Computed values

| crystal | space group | case | experimental value | theory | bulk modulus B [GPa] |
|---|---|---|---|---|---|
| Be11CN6 | R3 | - | - | r²SCAN | 216 |
| tetragonal Cu1 Li2 N2 Ni1 Sr1 | I-4m2, No. 119 | - | - | PBEsol | 92 |
| hexagonal C1 N1 V2 | P6_3/mmc, No. 194 | - | - | r²SCAN | 329 |
| O3-NaRhO2 | R-3m | - | - | r²SCAN | 135 |
| U3Si | I4/mmm | - | U3Si (I4/mcm): bulk modulus 101.8 GPa | PBEsol | 161 |
| orthorhombic Ge1 Rh1 Ta1 | Pnma, No. 62 | - | - | r2SCAN+D4 | 241 |
| rhombohedral antimony | R-3m, No. 166 | - | bulk modulus 42 GPa (298 K) | r2SCAN+D4 | 38 |
| tetragonal MoO2 (molybdenum dioxide) | I4_1/amd, No. 141 | - | - | r2SCAN+U | 182 |
| hexagonal Be3 N4 W1 | P6_3mc, No. 186 | - | - | r²SCAN | 196 |
| orthorhombic Mg3 Mn3 Ni2 O8 | C222, No. 21 | - | - | r2SCAN+U | 174 |
| tetragonal Co1 Ge1 Mn1 | P4/nmm, No. 129 | - | - | r²SCAN | 119 |
| cubic Lu1 Ru2 Sn1 | Fm-3m, No. 225 | - | - | r²SCAN | 171 |
| trigonal MnBr2 (manganese(II) bromide) | P-3m1, No. 164 | - | - | r2SCAN+U+rVV10 | 29 |
| orthorhombic Co3 Mn1 O4 | Pmn2_1, No. 31 | - | - | r2SCAN+U | 137 |
| CaHg2As2 | P-3m1 | - | - | r²SCAN | 52 |
| orthorhombic GdTiO3 | - | - | - | r2SCAN+U | 188 |
| hexagonal cerium(III) oxide | - | - | bulk modulus 107 GPa (hexagonal A-type, powder, 300 K, angle-dispersive X-ray diffraction in diamond anvil cell) | r2SCAN+U | 126 |
| rhombohedral NaBrO3 (sodium bromate) | R3c, No. 161 | - | NaBrO3 (P213): bulk modulus 30.8 GPa (298 K, adiabatic) | r²SCAN | 33 |
| hexagonal C2 Cr1 Ti1 | P6_3/mmc, No. 194 | non-spin-polarized | - | r²SCAN | 308 |
| rhombohedral N1 O1 P2 Sc1 Th1 Zr1 | R3m, No. 160 | - | - | r²SCAN | 134 |
| monoclinic NiFe2O4 (nickel ferrite) | C2/m, No. 12 | - | NiFe2O4 (Fd-3m): bulk modulus 198.2 GPa | r2SCAN+U | 191 |
| VSi2B2O8 | P-3 | - | - | r2SCAN+U | 163 |
| hexagonal Ni5 Sc1 | P6/mmm, No. 191 | - | - | r²SCAN | 178 |
| monoclinic Ir2 Li6 O7 | C2/m, No. 12 | - | - | r²SCAN | 64 |
| orthorhombic Fe1 Nb2 | Cmcm, No. 63 | - | - | r²SCAN | 175 |
| KMn3CuAs3 | P4/nmm | - | - | r²SCAN | 36 |
| monoclinic Mg2 N6 Sc1 V3 | C2/m, No. 12 | - | - | r²SCAN | 232 |
| orthorhombic Cu1 Li5 O3 | Cccm, No. 66 | - | - | r²SCAN | 89 |
| orthorhombic Co1 Cu5 O13 Sc6 | Amm2, No. 38 | - | - | r2SCAN+U | 156 |
| Mn3Co3Si2 | Pn-3m | - | - | r²SCAN | 197 |
| monoclinic Ba3 Mo2 O8 | C2, No. 5 | - | - | r2SCAN+U | 58 |
| monoclinic Co1 Mn1 Sn2 Y2 | P2_1/m, No. 11 | - | - | r²SCAN | 77 |